Computed values

According to HISS, monoclinic Cd5 O6 Zn1 (C2/m) has a computed band gap of 2.00 eV. In experiments on Cd5 O6 Zn1 (alloy, Fm-3m), the optical gap is 2.88 eV (film, optical absorption).
According to HISS, a sheet of Mo3S2Se4 (Cm) (1 layer) has a computed band gap of 2.01 eV.
According to PBEsol+D3, monoclinic Al1 Cu1 S1 Te1 (Cc) has a computed band gap of 1.25 eV.
According to r²SCAN, substitutional Br on the Te site in kotulskite (PdTe) (P6<sub>3</sub>/mmc) (1 in 16) has a substitution energy of 0.09 eV.
According to GGA-PBEsol, substitutional Mo on the Ge site (5-fold site) in tetragonal Ge3 Ru2 (P-4c2) (8.33% Mo) (remark: doubtful: the moment doesn't fit the electron count, so bands are partly filled on this k-mesh) has a net magnetic moment of the simulation cell (spin only) of 1.75 μB and a maximum site-projected spin moment of 0.713 μB.
At the r²SCAN level, substitutional Sn on the P site in wurtzite-derived Mg<sub>2</sub>PN<sub>3</sub> (1 in 12) shows a cell parameter a of 9.789 angstrom, a unit cell dimension b of 5.686 angstrom, a cell parameter along the c axis of 4.761 angstrom, an average distance from the dopant site to its 4 nearest neighbors of 1.999 angstrom and a per-atom volume change ΔV/V<sub>0</sub> of 2.412 %.
According to r²SCAN, RbLiZnTe2 (I-4m2) has a V/N of 29.9 A^3/atom.
At the r²SCAN level, substitutional Cd on the Ga site in cubic Au1 Ca2 Ga1 (Fm-3m) (1 in 8) shows a substitution energy of 0.19 eV.